DFT-PBEsol run on GaIn6PAs6 (R3m, rhombohedral) finished: formation enthalpy = -0.19 eV per atom
LAK run on YCdRbCl6 (P312, trigonal) (remark: doubtful: it includes the strain energy of another functional's geometry) finished: formation enthalpy = -2.24 eV per atom
PET-OMat-S (machine-learned potential) run on Co2RuNb (P4/mmm, tetragonal) finished: formation enthalpy = -0.13 eV per atom
MACE-MPA-0 (machine-learned potential) run on HfZr3Au4Al4 (Imm2) finished: formation enthalpy = -0.59 eV per atom
DFT-r2SCAN run on Ru3HfB (Pm-3m, cubic) finished: formation enthalpy = -0.52 eV per atom
r2SCAN-L run on Cu2BaO3 (Cmmm, orthorhombic) finished: formation enthalpy = -1.46 eV per atom
r2SCAN+D3(BJ)-ATM run on Ag2V2C (R-3m, rhombohedral) finished: formation enthalpy = -0.21 eV per atom
DFT (LDA) run on ZrSe (P63/mmc) finished: formation enthalpy = -1.47 eV per atom
SevenNet-l3i5 (machine-learned potential) run on Y2CN2O2 (P63/mmc, hexagonal) finished: formation enthalpy = -2.20 eV per atom
DFT-PBEsol run on AuK3I2 (I4/mmm, tetragonal) finished: formation enthalpy = -1.08 eV per atom
PET-OMat-S (machine-learned potential) run on α-ThSi2-type SrSi2 finished: formation enthalpy = -0.37 eV per atom [observed: formation enthalpy -120.9 kJ/mol (298 K, Knudsen effusion mass spectrometry and weight loss)]
MS1 run on SnNi4Y (Cmmm, orthorhombic) finished: formation enthalpy = -0.40 eV per atom
PBEsol+D3(BJ) run on ordered InAs0.25P0.25Sb0.5 (I-4, tetragonal) (remark: doubtful: it includes the strain energy of another functional's geometry) finished: formation enthalpy = -0.05 eV per atom
PET-OMat-S (machine-learned potential) run on WHf5 (P4/mmm, tetragonal) finished: formation enthalpy = 0.13 eV per atom
HSE06+D3(BJ) run on Cu3ZnO4 (Pm-3m, cubic) finished: formation enthalpy = -0.47 eV per atom
rev-vdW-DF2 run on Cd2Hg3S5 (R3m) (remark: doubtful: it includes the strain energy of another functional's geometry) finished: formation enthalpy = -0.38 eV per atom
r2SCAN-L run on Zr2RuPd (Fm-3m) finished: formation enthalpy = -0.58 eV per atom
SevenNet-0 (machine-learned potential) run on Ga2Ge2O7 (C2/m, monoclinic) finished: formation enthalpy = -1.72 eV per atom
r2SCAN+SOC run on In3AlGa2P5Bi (Cm, monoclinic) (remark: doubtful: it includes the strain energy of another functional's geometry) finished: formation enthalpy = -0.34 eV per atom
MACE-MPA-0 (machine-learned potential) run on CdAg2TiS4 (I-4) finished: formation enthalpy = -0.65 eV per atom
TM run on Cu3Al (P4/mmm, tetragonal) finished: formation enthalpy = -0.17 eV per atom [observed: Cu3Al (phase not stated): formation enthalpy -16.8 kcal/mol (298 K)]
DFT-PBEsol run on WCo (P4/mmm) finished: formation enthalpy = 0.01 eV per atom
RPA@r2SCAN run on PtAuAg2 (P-6m2) finished: formation enthalpy = -0.05 eV per atom
DFT-r2SCAN run on AlBaF6 (Fm-3m, cubic) finished: formation enthalpy = -3.36 eV per atom
DFT-HSE06 run on TaCrBa2O6 (Fm-3m, cubic) (remark: not the ground state) finished: formation enthalpy = -2.95 eV per atom
DFT-PBEsol run on GaAuS2 (I-42d, tetragonal) finished: formation enthalpy = -0.38 eV per atom
DFT-r2SCAN run on PtIrW2 (Pmm2, orthorhombic) finished: formation enthalpy = -0.28 eV per atom
DFT-HSE06 run on InZrSc (I4mm, tetragonal) finished: formation enthalpy = -0.36 eV per atom
DFT-PBEsol run on NaNO3 (R32, rhombohedral) finished: formation enthalpy = -1.05 eV per atom [observed: NaNO3 (R-3c): formation enthalpy -470 kJ/mol (at 298 K, from a table of selected values)]
MACE-MPA-0 (machine-learned potential) run on InNiPdTi (F-43m, cubic) finished: formation enthalpy = -0.43 eV per atom
BLYP run on wurtzite-derived Mg2SbN3 (remark: doubtful: it includes the strain energy of another functional's geometry) finished: formation enthalpy = -0.48 eV per atom
DFT-PBEsol run on AuNa (Cmcm, orthorhombic) finished: formation enthalpy = -0.19 eV per atom